Relaxed structures from a DFT study of Zr on Si's site in HfSiO4 (I41/amd)

They can include metastable forms and reference structures, such as a clean host or a free molecule. Learned potentials proposed many of the starting structures, and made any amorphous part.

A periodic cell (Hf42O168Si41Zr, charge +2), relaxed in r2SCAN:
252
Lattice="-13.1625 0 5.9708 -6.5812 -13.1625 0 3.2906 3.2906 14.927" pbc="T T T"
O -4.536 -8.244 0.337
Si -3.293 -4.953 0.742
O -6.805 -12.658 1.282
O -9.957 -12.742 1.805
O -3.315 -6.18 1.819
O -3.291 -3.742 1.827
Zr -5.646 -11.009 1.948
Si -6.575 -4.911 2.236
Hf -3.291 -1.667 2.231
O -7.387 -12.074 2.519
O -5.408 -8.635 2.621
O -7.811 -8.174 2.616
O -1.211 -1.69 2.662
O -5.359 -1.649 2.654
O -11.96 -11.512 3.322
O -7.788 -4.94 3.318
O -5.358 -4.925 3.312
Hf -9.956 -11.542 3.659
Si -6.622 -8.32 3.708
Hf -9.867 -4.936 3.739
Hf -3.289 -4.937 3.734
Si -6.573 -1.648 3.736
O -9.846 -9.467 4.108
O -9.882 -7.023 4.129
O -3.348 -7.047 4.117
O -3.288 -2.867 4.136
O -3.272 -0.434 4.113
O -9.867 -2.842 4.16
O -6.693 -9.554 4.771
O -13.167 -9.462 4.805
O -6.5 -7.083 4.756
O -13.166 -7.031 4.817
O -6.575 -2.867 4.811
O -6.57 -0.424 4.81
O -0.006 -0.429 4.865
Hf -13.141 -11.526 5.238
Si -9.861 -8.248 5.196
Hf -6.573 -4.957 5.198
Hf -13.157 -4.946 5.223
Si -9.881 -1.627 5.243
Si -3.274 -1.647 5.211
Hf -6.404 -11.567 5.386
O -8.584 -11.549 5.456
O -15.285 -11.522 5.608
O -11.04 -11.525 5.593
O -8.649 -4.954 5.626
O -2.073 -4.952 5.618
O -11.083 -4.939 5.64
O -4.503 -4.944 5.621
O -17.863 -11.519 5.986
O -15.263 -8.281 6.318
O -11.077 -8.261 6.28
O -4.506 -8.29 6.301
O -8.639 -8.22 6.271
O -2.056 -1.66 6.288
O -11.091 -1.63 6.337
O -8.657 -1.628 6.316
O -4.495 -1.633 6.284
Si -9.763 -11.526 6.623
Si -16.392 -11.583 6.748
Hf -13.151 -8.236 6.7
Hf -6.574 -8.236 6.709
Si -9.862 -4.95 6.711
Si -3.286 -4.94 6.7
Hf -6.571 -1.661 6.712
Hf -13.172 -1.697 6.765
O -13.158 -10.318 7.113
O -13.16 -6.171 7.125
O -6.581 -6.169 7.09
O -13.155 -3.737 7.138
O -6.583 -3.734 7.105
O -6.571 0.433 7.114
O -6.525 -10.315 7.166
O 0.058 0.415 7.193
O -9.764 -10.313 7.715
O -3.189 0.434 7.724
O -16.564 -10.355 7.84
O -9.867 -6.17 7.782
O -3.293 -6.153 7.779
O -9.866 -3.732 7.793
O -3.283 -3.713 7.77
O -9.861 0.412 7.863
Si -13.107 -11.524 8.206
Hf -16.423 -8.221 8.221
Hf -9.856 -8.242 8.178
Hf -3.272 -8.219 8.221
Si -13.161 -4.962 8.211
Si -6.585 -4.953 8.179
Hf -9.853 -1.68 8.237
Hf -3.268 -1.633 8.183
Si 0.072 1.642 8.264
O -14.376 -8.251 8.612
O -11.942 -8.254 8.597
O -7.779 -8.234 8.594
O -5.348 -8.224 8.621
O -1.193 -1.653 8.618
O -11.945 -1.588 8.639
O -7.782 -1.644 8.617
O -5.35 -1.628 8.599
O -5.367 -4.948 9.248
O -14.312 -11.518 9.3
O -11.875 -11.518 9.256
O -14.383 -4.959 9.279
O -11.943 -4.951 9.283
O -7.799 -4.949 9.263
O -1.159 1.646 9.309
O 1.286 1.653 9.332
O -18.33 -11.555 9.707
Hf -9.805 -11.515 9.659
Si -13.149 -8.245 9.69
Si -6.572 -8.227 9.689
Hf -9.87 -4.962 9.698
Hf -3.291 -4.906 9.655
Si -13.162 -1.62 9.724
Si -6.559 -1.635 9.691
Si 0.019 -1.642 9.707
Hf -16.293 -11.571 9.922
O -16.369 -9.471 10.144
O -9.859 -9.454 10.074
O -9.876 -7.027 10.09
O -3.255 -6.98 10.114
O -9.873 -2.883 10.121
O -3.283 -2.83 10.081
O -3.268 -0.406 10.079
O -9.808 -0.463 10.17
O -13.145 -9.457 10.775
O -6.577 -9.44 10.776
O -13.159 -7.023 10.761
O -6.593 -7.007 10.762
O -13.138 -2.861 10.779
O -6.57 -2.854 10.76
O -6.554 -0.419 10.776
O 0.028 -0.427 10.788
Si -16.446 -8.244 11.202
Si -9.883 -8.243 11.164
Si -3.261 -8.191 11.19
Hf -13.154 -4.944 11.184
Hf -6.589 -4.927 11.158
Si -9.849 -1.69 11.23
Si -3.276 -1.618 11.168
Hf -6.477 1.643 11.213
Hf 0.038 1.646 11.22
O -4.516 -4.859 11.535
O -2.066 -4.85 11.542
O -11.087 -4.944 11.598
O -8.66 -4.947 11.592
O -4.452 1.656 11.593
O -2.034 1.653 11.599
O -15.124 -11.539 11.698
O 2.105 1.694 11.67
O -17.542 -11.545 11.838
O -11.092 -8.243 12.249
O -8.671 -8.235 12.249
O -4.519 -8.194 12.233
O -15.232 -8.202 12.277
O -11.067 -1.653 12.302
O -8.632 -1.672 12.3
O -4.492 -1.612 12.252
O -2.062 -1.617 12.252
Hf -6.631 -8.224 12.649
Si -3.294 -4.848 12.591
Hf -13.159 -8.23 12.675
Si -9.873 -4.941 12.679
Hf -13.143 -1.677 12.705
Hf 0.009 -1.653 12.69
Hf -6.564 -1.642 12.686
Si -3.243 1.665 12.678
Si -9.716 1.633 12.835
O -13.118 -10.3 13.117
O -6.59 -10.303 13.101
O -13.148 -6.162 13.082
O -6.583 -6.147 13.077
O -13.151 -3.733 13.087
O -6.617 -3.71 13.061
O -6.524 0.429 13.12
O 0.028 0.422 13.108
O -3.289 -6.09 13.606
O -3.303 -3.659 13.707
O -9.845 -10.288 13.761
O -9.881 -6.159 13.754
O -9.866 -3.73 13.768
O -3.264 0.451 13.758
O -16.317 -10.292 13.863
O -9.735 0.411 13.879
Hf -3.449 -8.128 14.067
Si -6.629 -4.919 14.142
Hf -9.882 -8.221 14.16
Si -13.154 -4.949 14.165
Hf -9.845 -1.658 14.215
Hf -3.279 -1.589 14.157
Si -6.539 1.647 14.2
Si 0.01 1.643 14.182
O -5.438 -8.278 14.518
O -14.366 -8.218 14.587
O -11.935 -8.223 14.582
O -7.831 -8.198 14.58
O -11.921 -1.658 14.61
O -5.341 -1.65 14.597
O -7.773 -1.649 14.606
O -1.212 -1.647 14.582
O -7.821 -4.953 15.248
O -14.373 -4.939 15.234
O -5.416 -4.835 15.212
O -11.947 -4.939 15.255
O -7.741 1.646 15.306
O -1.207 1.629 15.258
O 1.219 1.644 15.275
O -5.327 1.651 15.277
Hf -3.373 -4.827 15.528
Si -6.607 -8.238 15.647
Si -13.149 -8.224 15.652
Hf -9.883 -4.941 15.667
Si -6.559 -1.639 15.679
Hf -3.274 1.662 15.675
O -3.65 -6.813 15.782
Hf -9.814 1.652 15.758
O -16.416 -9.419 16.115
O -9.868 -9.44 16.086
O -9.879 -7.005 16.086
O -9.859 -2.869 16.101
O -3.25 -2.839 16.091
O -9.857 -0.426 16.143
O -3.289 -0.408 16.083
O -13.152 -7.012 16.743
O -6.547 -7.032 16.743
O -13.141 -9.429 16.752
O -13.147 -2.858 16.759
O -6.584 -2.851 16.763
O -6.558 -0.426 16.768
Si -9.883 -8.223 17.149
Hf -13.164 -4.92 17.145
Hf -6.59 -4.918 17.142
Si -9.863 -1.657 17.189
Hf -6.558 1.639 17.182
O -8.657 -4.952 17.578
O -11.098 -4.948 17.583
O -8.632 1.685 17.638
O -4.504 1.662 17.596
O -11.082 -8.226 18.245
O -15.233 -8.208 18.287
O -11.078 -1.663 18.27
O -8.649 -1.657 18.27
Hf -13.132 -8.224 18.575
Si -9.877 -4.949 18.654
Si -9.848 1.695 18.727
O -13.214 -6.192 19.084
O -13.166 -3.743 19.076
O -6.61 2.907 19.112
O -9.858 0.449 19.776
O -9.862 2.905 19.837
Si -13.188 -4.962 20.152
O -11.94 -1.664 20.576

A periodic cell (Hf42O168Si41Zr, charge +4), relaxed in r2SCAN with forces of up to 0.28 eV/Å left:
252
Lattice="-13.1625 0 5.9708 -6.5812 -13.1625 0 3.2906 3.2906 14.927" pbc="T T T"
O -4.546 -8.311 0.356
Si -3.296 -4.92 0.732
O -6.896 -10.113 0.97
O -6.82 -12.763 1.216
O -3.304 -6.15 1.811
O -3.302 -3.728 1.835
O -9.811 -12.703 1.87
Zr -5.513 -10.401 2.245
Si -6.581 -4.906 2.232
Hf -3.298 -1.667 2.245
O -6.936 -12.277 2.406
O -5.407 -8.322 2.601
O -7.852 -8.057 2.575
O -1.212 -1.718 2.651
O -5.364 -1.62 2.66
O -11.995 -11.519 3.327
O -7.79 -4.963 3.321
O -5.372 -4.976 3.321
Hf -10.04 -11.514 3.712
Si -6.7 -8.255 3.67
Hf -9.882 -4.933 3.733
Hf -3.294 -4.931 3.748
Si -6.586 -1.641 3.733
O -9.852 -9.454 4.121
O -3.317 -7.062 4.122
O -9.884 -7.017 4.143
O -3.304 -2.866 4.14
O -3.275 -0.426 4.135
O -6.629 -9.839 4.158
O -9.878 -2.845 4.152
O -13.184 -9.473 4.808
O -13.171 -7.045 4.817
O -6.577 -2.873 4.798
O -6.595 -0.425 4.818
O -6.576 -7.198 4.858
O -0.082 -0.478 4.855
Si -9.849 -8.241 5.212
Hf -13.163 -4.975 5.204
Hf -6.59 -4.928 5.204
Si -9.88 -1.633 5.235
Si -3.287 -1.648 5.221
Hf -6.464 -11.656 5.343
Hf -13.196 -11.534 5.253
O -8.612 -11.536 5.461
O -15.366 -11.507 5.607
O -11.078 -11.519 5.619
O -11.092 -4.955 5.634
O -8.653 -4.959 5.626
O -4.521 -4.968 5.623
O -2.09 -4.955 5.619
O -17.962 -11.5 6.189
O -15.264 -8.269 6.316
O -11.064 -8.26 6.294
O -8.603 -8.28 6.266
O -4.555 -8.292 6.296
O -8.656 -1.657 6.305
O -2.07 -1.683 6.299
O -11.088 -1.631 6.336
O -4.509 -1.635 6.289
Si -9.791 -11.529 6.641
Hf -13.134 -8.252 6.688
Si -9.871 -4.97 6.707
Si -3.302 -4.954 6.706
Hf -13.161 -1.81 6.73
Hf -6.576 -1.656 6.716
Si -16.447 -11.611 6.777
Hf -6.575 -8.153 6.84
O -13.181 -10.323 7.117
O -6.545 -10.299 7.053
O -13.175 -6.211 7.126
O -6.594 -6.131 7.122
O -13.156 -3.795 7.13
O -6.588 -3.719 7.1
O -6.599 0.431 7.119
O 0.046 0.432 7.163
O -9.78 -10.315 7.726
O -3.195 0.423 7.725
O -9.856 -6.194 7.776
O -3.307 -6.174 7.78
O -9.881 -3.754 7.789
O -3.303 -3.731 7.777
O -16.543 -10.354 7.882
O -9.709 0.385 7.874
Si -13.095 -11.528 8.207
Si -6.528 -11.478 8.217
Hf -9.866 -8.257 8.2
Hf -3.268 -8.231 8.225
Hf -16.346 -8.129 8.205
Si -13.17 -5.011 8.217
Si -6.595 -4.909 8.204
Hf -9.844 -1.715 8.226
Hf -3.281 -1.649 8.19
O -14.363 -8.268 8.626
O -11.936 -8.272 8.601
O -7.778 -8.223 8.636
O -7.782 -1.675 8.618
O -1.203 -1.658 8.617
O -11.952 -1.619 8.627
O -5.357 -1.623 8.605
O -5.356 -8.212 8.653
O -14.291 -11.506 9.315
O -11.868 -11.526 9.254
O -14.395 -4.984 9.28
O -11.952 -4.989 9.282
O -7.811 -4.928 9.278
O -5.376 -4.933 9.264
O -1.168 1.688 9.275
O 1.263 1.697 9.293
O -18.43 -11.93 9.485
Si -13.131 -8.261 9.701
Si -6.572 -8.219 9.738
Hf -9.882 -4.98 9.702
Hf -3.304 -4.918 9.667
Si -13.169 -1.68 9.714
Si -6.563 -1.64 9.697
Si 0.008 -1.643 9.707
Hf -3.224 1.638 9.663
Hf -16.232 -11.665 9.84
O -16.544 -9.512 10.106
O -9.853 -9.46 10.087
O -9.875 -7.039 10.099
O -3.252 -6.995 10.128
O -9.89 -2.908 10.115
O -3.293 -2.842 10.091
O -3.266 -0.413 10.079
O -9.79 -0.501 10.164
O -13.141 -9.473 10.778
O -6.572 -9.437 10.804
O -13.161 -7.041 10.768
O -6.589 -7 10.795
O -13.14 -2.9 10.779
O -6.569 -2.853 10.773
O -6.577 -0.419 10.774
O 0.023 -0.419 10.777
Si -16.497 -8.281 11.191
Si -9.874 -8.251 11.182
Si -3.261 -8.203 11.213
Hf -13.164 -4.969 11.192
Hf -6.606 -4.921 11.175
Si -9.863 -1.725 11.229
Si -3.284 -1.622 11.17
Hf -6.476 1.633 11.229
Hf 0.034 1.646 11.21
O -11.103 -4.963 11.6
O -8.675 -4.954 11.598
O -4.533 -4.885 11.55
O -2.079 -4.877 11.556
O -4.453 1.652 11.598
O -2.032 1.652 11.594
O -17.591 -11.541 11.671
O -15.164 -11.55 11.658
O 2.095 1.687 11.651
O -15.264 -8.267 12.249
O -11.092 -8.252 12.257
O -8.662 -8.236 12.27
O -4.503 -8.2 12.272
O -11.096 -1.661 12.279
O -8.651 -1.698 12.301
O -4.501 -1.601 12.255
O -2.07 -1.614 12.257
Si -3.309 -4.865 12.595
Hf -13.165 -8.244 12.667
Hf -6.611 -8.23 12.677
Si -9.89 -4.949 12.682
Hf -13.165 -1.709 12.718
Hf -0.002 -1.651 12.688
Hf -6.577 -1.646 12.685
Si -3.24 1.671 12.678
Si -9.792 1.633 12.759
O -13.137 -10.311 13.107
O -6.579 -10.298 13.113
O -13.174 -6.178 13.086
O -6.605 -6.161 13.099
O -13.17 -3.751 13.089
O -6.639 -3.716 13.069
O -6.542 0.427 13.11
O 0.016 0.426 13.112
O -3.314 -6.081 13.658
O -3.317 -3.653 13.692
O -16.4 -10.301 13.804
O -9.841 -10.284 13.764
O -9.891 -6.162 13.764
O -9.893 -3.733 13.766
O -9.828 0.413 13.809
O -3.26 0.464 13.767
Hf -3.392 -8.114 14.133
Si -6.665 -4.925 14.145
Hf -3.289 -1.566 14.148
Hf -9.88 -8.22 14.166
Si -13.177 -4.965 14.169
Hf -9.863 -1.661 14.201
Si -6.56 1.64 14.195
Si 0.009 1.646 14.187
O -5.39 -8.267 14.578
O -14.375 -8.233 14.568
O -11.941 -8.233 14.573
O -7.809 -8.217 14.623
O -11.94 -1.664 14.597
O -7.792 -1.631 14.599
O -5.355 -1.648 14.593
O -1.219 -1.632 14.583
O -14.392 -4.948 15.241
O -5.444 -4.854 15.208
O -7.846 -4.95 15.259
O -11.969 -4.946 15.257
O -7.775 1.638 15.282
O 1.226 1.636 15.277
O -5.347 1.65 15.272
O -1.197 1.664 15.281
Hf -3.432 -4.764 15.487
Si -13.159 -8.23 15.638
Si -6.583 -8.216 15.68
Hf -9.911 -4.934 15.665
Si -6.577 -1.631 15.672
Hf -9.841 1.648 15.725
Hf -3.286 1.669 15.675
O -3.264 -2.805 16.049
O -16.408 -9.424 16.114
O -9.882 -9.437 16.087
O -9.898 -7.001 16.09
O -9.874 -2.865 16.091
O -9.876 -0.423 16.117
O -3.288 -0.389 16.1
O -13.157 -9.435 16.74
O -13.163 -7.018 16.729
O -6.537 -7.015 16.78
O -13.163 -2.857 16.764
O -6.612 -2.843 16.757
O -6.564 -0.422 16.765
Si -9.908 -8.22 17.145
Hf -13.183 -4.921 17.146
Hf -6.638 -4.896 17.148
Si -9.876 -1.651 17.175
Hf -6.578 1.635 17.174
O -11.122 -4.951 17.587
O -8.681 -4.957 17.583
O -8.645 1.683 17.623
O -4.517 1.67 17.595
O -15.231 -8.204 18.326
O -11.096 -8.231 18.251
O -11.088 -1.67 18.261
O -8.662 -1.657 18.258
Hf -13.129 -8.227 18.548
Si -9.9 -4.96 18.653
Si -9.859 1.695 18.713
O -13.223 -6.2 19.077
O -13.196 -3.747 19.093
O -6.624 2.909 19.113
O -9.861 0.433 19.757
O -9.867 2.893 19.838
Si -13.202 -4.979 20.153
O -11.942 -1.654 20.571

A periodic cell (Hf42O168Si41Zr, charge -2), relaxed in r2SCAN with forces of up to 0.15 eV/Å left:
252
Lattice="-13.1625 0 5.9708 -6.5812 -13.1625 0 3.2906 3.2906 14.927" pbc="T T T"
O -4.497 -8.188 0.307
Si -3.291 -4.944 0.742
O -6.476 -12.85 0.914
O -6.487 -10.182 0.901
O -10.259 -12.853 1.741
O -3.287 -6.16 1.821
O -3.281 -3.734 1.827
Zr -6.97 -11.507 2.208
Si -6.583 -4.925 2.235
Hf -3.322 -1.637 2.233
O -5.361 -8.218 2.642
O -1.215 -1.534 2.64
O -7.791 -8.353 2.651
O -5.387 -1.705 2.652
O -7.797 -4.927 3.315
O -5.363 -4.924 3.31
O -12.026 -11.514 3.368
Hf -9.913 -11.52 3.51
O -5.388 -11.54 3.503
Si -6.57 -8.242 3.732
Hf -9.869 -4.953 3.725
Hf -3.287 -4.926 3.722
Si -6.592 -1.655 3.735
O -7.973 -11.441 3.931
O -9.913 -9.449 4.122
O -3.282 -7 4.143
O -9.858 -2.877 4.131
O -3.302 -0.418 4.117
O -9.852 -7.017 4.161
O -3.274 -2.855 4.153
O -13.162 -9.443 4.816
O -13.174 -7.017 4.817
O -6.601 -6.994 4.78
O -6.597 -2.868 4.816
O -6.58 -0.437 4.813
O -6.511 -9.405 4.874
O 0.025 -0.455 4.86
Hf -13.11 -11.52 5.24
Si -9.869 -8.257 5.221
Hf -13.164 -4.959 5.226
Hf -6.585 -4.941 5.217
Si -9.862 -1.66 5.209
Si -3.287 -1.615 5.214
Hf -6.555 -11.513 5.373
O -17.62 -11.518 5.575
O -11.011 -11.518 5.644
O -11.091 -4.944 5.636
O -8.657 -4.937 5.633
O -4.507 -4.93 5.626
O -2.07 -4.928 5.625
O -15.205 -11.519 5.659
O -8.417 -11.548 6.229
O -8.655 -8.273 6.312
O -15.23 -8.242 6.3
O -11.087 -8.229 6.305
O -4.479 -8.195 6.318
O -11.079 -1.694 6.281
O -8.652 -1.64 6.295
O -4.51 -1.637 6.292
O -2.081 -1.604 6.312
Hf -13.159 -1.673 6.643
Si -16.451 -11.519 6.711
Hf -13.154 -8.241 6.722
Hf -6.562 -8.235 6.723
Si -9.873 -4.942 6.714
Si -3.287 -4.924 6.701
Hf -6.579 -1.645 6.715
Si -9.873 -11.519 6.799
O -13.14 -10.304 7.141
O -13.161 -6.169 7.13
O -6.584 -6.152 7.113
O -13.172 -3.743 7.128
O -6.587 -3.721 7.121
O -6.56 0.425 7.14
O -6.424 -10.262 7.226
O 0.173 0.387 7.226
O -16.497 -10.299 7.788
O -9.868 -6.157 7.792
O -3.274 -6.139 7.778
O -9.87 -3.724 7.792
O -3.291 -3.708 7.778
O -9.911 0.421 7.784
O -10.002 -10.294 7.883
O -3.443 0.427 7.887
Si -13.18 -11.521 8.224
Hf -16.462 -8.236 8.206
Hf -9.866 -8.242 8.222
Hf -3.266 -8.22 8.197
Si -13.16 -4.952 8.208
Si -6.583 -4.939 8.196
Hf -9.886 -1.638 8.201
Hf -3.298 -1.62 8.213
Si 0.022 1.643 8.242
O -14.378 -8.235 8.624
O -11.944 -8.211 8.63
O -7.783 -8.23 8.624
O -5.338 -8.186 8.64
O -11.947 -1.654 8.616
O -5.374 -1.666 8.619
O -7.805 -1.641 8.614
O -1.214 -1.637 8.617
O -14.407 -11.518 9.28
O -11.984 -11.514 9.331
O -14.376 -4.951 9.284
O -11.941 -4.946 9.283
O -7.797 -4.939 9.277
O -5.36 -4.938 9.261
O -1.223 1.639 9.288
O 1.227 1.648 9.338
Hf -16.545 -11.518 9.733
Hf -9.898 -11.511 9.727
Si -13.162 -8.223 9.705
Si -6.565 -8.222 9.709
Hf -9.866 -4.937 9.693
Hf -3.283 -4.918 9.663
Si 0.003 -1.652 9.696
Si -13.162 -1.629 9.699
Si -6.591 -1.648 9.695
O -16.45 -9.432 10.12
O -9.849 -9.433 10.145
O -9.853 -7.004 10.12
O -3.255 -6.994 10.084
O -9.871 -2.869 10.111
O -3.285 -2.848 10.098
O -9.87 -0.439 10.117
O -3.287 -0.423 10.141
O -13.152 -9.434 10.789
O -6.573 -9.447 10.777
O -13.157 -7.004 10.78
O -6.581 -6.998 10.775
O -13.184 -2.873 10.751
O -6.593 -2.865 10.769
O -6.58 -0.436 10.778
O 0.001 -0.439 10.776
Hf -13.17 -11.515 11.183
Si -16.436 -8.215 11.196
Si -9.851 -8.212 11.211
Si -3.269 -8.218 11.151
Hf -13.159 -4.932 11.187
Hf -6.576 -4.939 11.183
Si -9.869 -1.654 11.193
Si -3.287 -1.648 11.196
Hf 0.007 1.646 11.191
O -4.5 -4.883 11.547
O -15.196 -11.523 11.629
O -11.083 -4.943 11.601
O -8.653 -4.929 11.6
O -2.062 -4.879 11.556
O -2.069 1.638 11.615
O -4.505 1.661 11.62
O -17.607 -11.514 11.674
O -4.488 -8.22 12.21
O -15.214 -8.223 12.271
O -11.066 -8.211 12.281
O -8.632 -8.212 12.288
O -11.076 -1.666 12.28
O -4.506 -1.653 12.269
O -2.072 -1.652 12.276
O -8.65 -1.648 12.271
Si -3.285 -4.891 12.622
Hf -13.123 -8.226 12.696
Hf -6.559 -8.226 12.726
Si -9.866 -4.939 12.682
Hf 0.002 -1.653 12.675
Hf -13.155 -1.634 12.686
Hf -6.58 -1.646 12.678
Si -9.811 1.643 12.719
Si -3.284 1.653 12.691
O -13.14 -10.299 13.102
O -6.577 -10.33 13.083
O -13.146 -6.146 13.089
O -6.57 -6.126 13.079
O -13.154 -3.716 13.082
O -6.563 -3.708 13.08
O -6.564 0.422 13.099
O 0.021 0.406 13.085
O -3.281 -6.131 13.632
O -3.294 -3.695 13.73
O -16.401 -10.299 13.789
O -9.841 -10.299 13.775
O -9.847 -6.15 13.767
O -9.881 -3.721 13.755
O -9.827 0.422 13.794
O -3.308 0.426 13.756
Hf -3.235 -8.227 14.071
Hf -9.754 -8.224 14.207
Si -13.148 -4.929 14.165
Si -6.587 -4.919 14.167
Hf -9.87 -1.658 14.182
Hf -3.293 -1.629 14.179
Si -6.56 1.643 14.172
Si -0.008 1.621 14.167
O -5.308 -8.235 14.492
O -14.347 -8.22 14.582
O -11.906 -8.225 14.59
O -7.677 -8.227 14.586
O -11.933 -1.69 14.605
O -7.793 -1.658 14.588
O -5.363 -1.651 14.587
O -1.217 -1.649 14.59
O -14.368 -4.927 15.233
O -11.937 -4.93 15.249
O -7.817 -4.853 15.222
O -5.374 -4.931 15.248
O -1.239 1.541 15.219
O 1.205 1.642 15.247
O -7.774 1.641 15.251
O -5.347 1.639 15.254
Hf -3.286 -4.906 15.589
Si -13.127 -8.227 15.661
Hf -9.86 -4.938 15.667
Si -6.578 -1.653 15.669
Hf -9.86 1.633 15.669
Hf -3.279 1.648 15.674
Si -6.372 -8.25 15.79
O -16.425 -9.446 16.066
O -9.87 -9.446 16.091
O -9.864 -7.009 16.088
O -9.873 -2.872 16.079
O -3.3 -2.847 16.084
O -9.865 -0.449 16.084
O -3.304 -0.425 16.078
O -13.148 -9.449 16.736
O -13.149 -7.006 16.736
O -6.912 -6.912 16.675
O -13.168 -2.867 16.747
O -6.575 -0.434 16.742
O -6.572 -2.859 16.758
Hf -13.155 -4.94 17.148
Hf -6.57 1.64 17.148
Si -9.893 -8.227 17.167
Hf -6.608 -4.954 17.166
Si -9.868 -1.663 17.163
O -8.64 1.588 17.539
O -11.095 -4.946 17.579
O -8.677 -4.889 17.576
O -11.079 1.591 17.551
O -4.514 1.65 17.581
O -15.206 -8.224 18.189
O -11.119 -8.227 18.232
O -11.085 -1.666 18.241
O -8.653 -1.664 18.243
Si -9.859 1.597 18.61
Hf -13.141 -8.23 18.654
Si -9.881 -4.939 18.659
O -13.161 -6.147 19.055
O -13.144 -3.719 19.059
O -6.582 2.847 19.056
O -9.853 2.838 19.618
O -9.869 0.396 19.71
Si -13.149 -4.934 20.139
O -11.946 -1.656 20.56
